First-principles data

beta-InSe, pressure: 1 GPa | PBE+D4 | calculated band gap: 0.38 eV [measured: InSe (P63/mmc) at ambient pressure: band gap 1.28 eV]